Calculated properties

When C4Lu2RhSc (Immm) is calculated with r2SCAN, the formation energy is -0.5 eV per atom. We ran r2SCAN, for the best-conducting or the mean polarisation on BCY (Cmcm) (remark: above a zero of ε1 at 2.71 eV that is too damped to count) and found that its energy of the lowest plasmon for the best-conducting or the mean polarisation is 17.44 eV. We ran r2SCAN on Cl4K2Sr (I-42d) and found that its electronic permittivity is 2.67. When Au4Sr5 (P21/c) (wavelength: 633, thickness: 10) is calculated with PBEsol, from the optical spectrum, the plasma energy of the free electrons is 2.53 eV. We ran r2SCAN on CRuTi2 (I4mm) and found that its volume is 13 Å³ per atom. We ran HSE06 on K2NbO6Pa (Fm-3m) and found that its calculated least direct gap is 4.32 eV. When BaCoGe2O6 (Pmmm) is calculated with r2SCAN+U, the magnetic moment is 0.0 μB per atom. We ran r2SCAN+D4, averaged at 300 K on LiAuC2 (P-6m2) and found that its mean hole mass is 1.07 mₑ. When tellurite (O2Te) is calculated with HSE06, the calculated least direct gap is 3.29 eV and the calculated band gap with spin-orbit coupling is 3.21 eV. Experiment gives it an optical gap of 3.7 eV (optical absorption). We ran r2SCAN+rVV10 on AgSn6As2P (R-3m) and found that its formation energy is 0.0 eV per atom. We ran r2SCAN on SbB5O8F2 (Cmc21) and found that its density is 3.39 g/cm³, its energy above competing phases is 5 meV/atom and its cohesive energy is 6.10 eV/atom. When Sn2P2Se6 (Pc) is calculated with r2SCAN+rVV10, the volume is 26 Å³ per atom. In the lab, Sn2P2Se6 (P21/c) shows a volume of 25.23 Å³/atom (diffraction). We ran r2SCAN+rVV10 on Ni2TiTe2 (C2/m) and found that its formation energy is -0.5 eV per atom. We ran r2SCAN on B4CZr3 (R-3m) and found that its calculated band gap is 0.0 eV. When orthorhombic perovskite O3SnSr (Pnma) is calculated with r2SCAN, the hole mass in the heaviest direction is 2.34 mₑ, the holes' distance to the next band at their edge is 0.00 eV, the electrons' least distance to the next band, among the states near their edge is 2.88 eV, the holes' least distance to the next band, among the states near their edge is 0.00 eV, the distance from the electrons' edge to the other spin's is 0.00 eV and the distance from the holes' edge to the other spin's is 0.00 eV. We ran r2SCAN on Be3LaRh6Si (P-6m2) and found that its volume is 14 Å³ per atom.